{"formula": "Co2GaAl", "sg": "P4/mmm", "case": "(110) in-plane biaxial strain of +2%", "xc": "PET-MAD-S 1.6 (machine-learned potential)", "remark": "without LO-TO splitting", "highest phonon wavenumber at q = 0 (without LO–TO splitting) [1/cm]": 367}
{"formula": "WS3", "sg": "Pm-3m", "case": "(001) in-plane biaxial strain of +3%", "xc": "optB88-vdW", "remark": "without LO-TO splitting", "highest phonon wavenumber at q = 0 (without LO–TO splitting) [1/cm]": 367}
{"formula": "CuZn", "sg": "Pm-3m", "case": "in the AuZn lattice", "xc": "PBE", "remark": "without LO-TO splitting", "highest phonon wavenumber at q = 0 (without LO–TO splitting) [1/cm]": 102}
{"formula": "rock-salt SiC", "sg": "Fm-3m", "case": "+3% biaxial strain in the (001) plane", "xc": "PBEsol+D3", "remark": "without LO-TO splitting", "highest phonon wavenumber at q = 0 (without LO–TO splitting) [1/cm]": 575, "experimental value": "unstrained SiC (3-layer polytype, F-43m): highest zone-centre phonon 795 cm⁻¹ (Raman)"}
{"formula": "zinc-blende SnC", "sg": "F-43m", "xc": "PBE", "remark": "without LO-TO splitting", "highest phonon wavenumber at q = 0 (without LO–TO splitting) [1/cm]": 539}
{"formula": "AuInSn2", "sg": "P-3m1", "xc": "PBE", "remark": "without LO-TO splitting", "highest phonon wavenumber at q = 0 (without LO–TO splitting) [1/cm]": 124}
{"formula": "h-BN", "sg": "P63/mmc", "case": "(0001) in-plane biaxial strain of +1%", "xc": "GFN1-xTB (tight binding)", "remark": "without LO-TO splitting", "highest phonon wavenumber at q = 0 (without LO–TO splitting) [1/cm]": 1196, "experimental value": "unstrained BN (hexagonal, P63/mmc): highest zone-centre phonon 1370 cm⁻¹ (Lorentz oscillator parameters from literature infrared data)"}
{"formula": "PdSn", "sg": "P63/mmc", "xc": "PBEsol", "remark": "without LO-TO splitting", "highest phonon wavenumber at q = 0 (without LO–TO splitting) [1/cm]": 221}
{"formula": "NaPF6", "sg": "R-3", "xc": "LDA", "remark": "without LO-TO splitting", "highest phonon wavenumber at q = 0 (without LO–TO splitting) [1/cm]": 832}
{"formula": "Ba2Zr2Pt3O8", "sg": "I4/mmm", "xc": "PET-OMat-S (machine-learned potential)", "remark": "without LO-TO splitting", "highest phonon wavenumber at q = 0 (without LO–TO splitting) [1/cm]": 637}
{"formula": "Mg6S2SeTe3", "sg": "Cm", "xc": "SevenNet-0 (machine-learned potential)", "remark": "without LO-TO splitting", "highest phonon wavenumber at q = 0 (without LO–TO splitting) [1/cm]": 323}
{"formula": "WSe2", "case": "two-dimensional (2D) nanosheet, isotropic in-plane strain of -0.5%", "xc": "SevenNet-l3i5 (machine-learned potential)", "remark": "without LO-TO splitting", "highest phonon wavenumber at q = 0 (without LO–TO splitting) [1/cm]": 294}
{"formula": "TaNb3C4", "sg": "Cmmm", "xc": "PET-OMat-S (machine-learned potential)", "remark": "without LO-TO splitting", "highest phonon wavenumber at q = 0 (without LO–TO splitting) [1/cm]": 642}
{"formula": "CsCl", "sg": "Pm-3m", "xc": "AM05", "remark": "without LO-TO splitting", "highest phonon wavenumber at q = 0 (without LO–TO splitting) [1/cm]": 86, "experimental value": "CsCl (Pm-3m): highest zone-centre phonon 101 cm⁻¹ (film, far-infrared transmission)"}
{"formula": "rhombohedral Al4C3", "case": "[0001] axis strained uniaxially by +1%", "xc": "PBEsol", "remark": "without LO-TO splitting", "highest phonon wavenumber at q = 0 (without LO–TO splitting) [1/cm]": 834, "experimental value": "unstrained Al4C3 (R-3m): highest zone-centre phonon 864.4 cm⁻¹ (powder, Raman)"}
{"formula": "RbSbF6", "sg": "R-3", "case": "in the RbAsF6 lattice", "xc": "PBEsol", "remark": "without LO-TO splitting", "highest phonon wavenumber at q = 0 (without LO–TO splitting) [1/cm]": 618}
{"formula": "Pb2SiO4", "sg": "I4/mmm", "xc": "PBE", "remark": "without LO-TO splitting", "highest phonon wavenumber at q = 0 (without LO–TO splitting) [1/cm]": 650}
{"formula": "AlSb", "sg": "F-43m", "xc": "PBE", "remark": "without LO-TO splitting", "highest phonon wavenumber at q = 0 (without LO–TO splitting) [1/cm]": 304, "experimental value": "highest zone-centre phonon 319 cm⁻¹ (infrared reststrahlen reflectivity)"}
{"formula": "Zn3SSe2", "sg": "I-4m2", "case": "[001] axis strained uniaxially by -1%", "xc": "MACE-MPA-0 (machine-learned potential)", "remark": "without LO-TO splitting", "highest phonon wavenumber at q = 0 (without LO–TO splitting) [1/cm]": 276}
{"formula": "NaBiZr2O6", "sg": "R3", "case": "(10-10) in-plane biaxial strain of +2%", "xc": "r²SCAN", "remark": "without LO-TO splitting", "highest phonon wavenumber at q = 0 (without LO–TO splitting) [1/cm]": 763}
{"formula": "fluorite-type SnO2", "sg": "Fm-3m", "xc": "PET-OMat-S (machine-learned potential)", "remark": "without LO-TO splitting", "highest phonon wavenumber at q = 0 (without LO–TO splitting) [1/cm]": 504, "experimental value": "SnO2 (rutile, P42/mnm): highest zone-centre phonon 777 cm⁻¹ (single crystal, B2g mode)"}
{"formula": "LaIr3Ge2", "sg": "P6/mmm", "case": "uniaxial ε_[1-100] = +3%, ε_⊥ = 0", "xc": "MACE-MPA-0 (machine-learned potential)", "remark": "without LO-TO splitting", "highest phonon wavenumber at q = 0 (without LO–TO splitting) [1/cm]": 215}
{"formula": "Cu2WS4", "case": "sheet, +2% biaxial strain in its plane", "xc": "PBEsol", "remark": "without LO-TO splitting", "highest phonon wavenumber at q = 0 (without LO–TO splitting) [1/cm]": 454}
{"formula": "HfCr2", "sg": "Fd-3m", "xc": "PET-MAD-S 1.6 (machine-learned potential)", "remark": "without LO-TO splitting", "highest phonon wavenumber at q = 0 (without LO–TO splitting) [1/cm]": 310}